First-principles data

crystal  space group  case  method  remark  result  experiment
tetragonal Tl2Ge2Cl3Br3  P-4m2  -  PBEsol  -  volume per atom 29.1 Å^3/atom  -
hexagonal La2O3  P-3m1  +2% uniaxial strain along [11-20]  PBEsol  -  lattice parameter along the a axis 3.892 angstrom; unit-cell parameter c 6.008 angstrom; D_calc 6.762 g cm⁻³; ⟨d_NN⟩ 2.409 angstrom; shortest La–neighbor distance in the first coordination shell 2.354 angstrom; longest La–neighbour distance in the first coordination sphere 2.739 angstrom  unstrained La2O3 (P-3m1): a = 3.935, c = 6.128 Å, density 6.51 g/cm³ (approximate)
tetragonal zinc oxide (ZnO)  P4/nmm  -  r²SCAN+rVV10  doubtful  average DOS within approximately ±0.2 eV of the Fermi level 0.025 states/eV per atom  -
tetragonal ordered In0.5Al0.5N  I-42d  +3.6% biaxial strain parallel to (001)  MACE-MPA-0+D3(BJ) (machine-learned potential)  -  volume per atom 12.9 Å^3/atom  -
hexagonal ordered Ge0.5Si0.5C  P-6m2  ordered, space group P-6m2, 50% unlike pairs  rev-vdW-DF2  -  E_form 0.55 eV atom⁻¹  -
elpasolite Cs2NaInF6  -  -  PBE  -  calculated energy band gap 5.64 eV  -
hexagonal cadmium gallium tin oxide (CdGa2SnO6)  P-6m2  -  LDA  -  calculated energy band gap 0.00 eV  -
CaFeCoBi2  I-4m2  -  PET-OMat-S (machine-learned potential)  -  shear modulus (VRH average) 17.05 GPa; Hill-averaged Young's modulus 46.45 GPa; C11 72.10 GPa; C12 51.84 GPa; C13 46.81 GPa; C33 71.76 GPa  -
TiSiN2O  Cc  -1% uniaxial strain along [001]  SevenNet-0 (machine-learned potential)  -  volume per atom 14.4 Å^3/atom  -
monoclinic lead niobium tin oxide (Pb3Nb2SnO9)  Pm  -  rSCAN  doubtful  electron effective mass m* 1.68 mₑ  -
hexagonal potassium zinc phosphide (KZnP)  P63/mmc  -  PBE  without LO-TO splitting  top zone-centre optical mode 310 1/cm  -
hexagonal intermetallic Ag3Cu2In  P-6m2  +1.5% biaxial strain parallel to (0001)  PBE  -  avg. in-plane stress (+ = tension) 1.991 GPa  -
tetragonal potassium lanthanum tin oxide (KLaSn2O6)  P4/mmm  +1.5% biaxial strain parallel to (110)  HSE06@PBE  -  calculated energy band gap 3.25 eV  -
cubic intermetallic Au3In  Pm-3m  -  LDA  -  average DOS within approximately ±0.2 eV of the Fermi level 0.310 states/eV per atom; ⟨v_F⟩ 11.66 10⁵ m/s  -
Cr2S2Se  -  sheet  PBEsol  doubtful: the average over energy may be far from the value at the Fermi level itself, and can even change the other way  spin polarisation near the Fermi level 94.44 %  -
orthorhombic intermetallic MnFe2Co2  Fmmm  +1.5% biaxial strain parallel to (001)  PBEsol  -  volume per atom 11.1 Å^3/atom  -
tetragonal LaOCl  P4/nmm  +1.5% biaxial strain in the (001) plane  PBE  without LO-TO splitting  top zone-centre optical mode 435 1/cm  -
hexagonal calcium indium phosphide (CaIn2P2)  P63/mmc  -  PBEsol  -  D_calc 4.550 g cm⁻³; ⟨d_NN⟩ 2.664 angstrom; lattice parameter along the a axis 4.019 angstrom; unit-cell parameter c 17.30 angstrom; mean Ca-site bond distance (CN = 6) 2.914 angstrom  a = 4.022, c = 17.408 Å (90 K, diffraction)
monoclinic CoNi3GeSi3  Pm  +1% biaxial strain parallel to (010)  r2SCAN  -  average DOS within approximately ±0.2 eV of the Fermi level 0.277 states/eV per atom; strain-induced change in total energy 0.881 meV atom⁻¹; avg. in-plane stress (+ = tension) 1.109 GPa  -
Hf3Zr3N4  Cm  -  PET-OMat-S (machine-learned potential)  -  E_form -1.50 eV atom⁻¹  -
tetragonal titanium molybdenum carbide (TiMoC2)  P4/mmm  -  PET-OMAD-S (machine-learned potential)  -  shear modulus (VRH average) 152.2 GPa; Hill-averaged Young's modulus 386.2 GPa; C11 481.4 GPa; C12 220.6 GPa; C13 128.5 GPa; C33 585.6 GPa  -
trigonal LiBS2  P3m1  -2% [0001] uniaxial strain  HSE06@PBE  -  calculated minimum direct energy gap 2.378 eV  -
L12 TaCo3  Pm-3m  -  PBEsol  -  volume per atom 11.6 Å^3/atom  volume 12.36 Å³/atom (diffraction)
rhombohedral ordered Sc0.5In0.5N  R-3m  -1.2% biaxial strain parallel to (0001)  LDA  without LO-TO splitting  top zone-centre optical mode 608 1/cm  -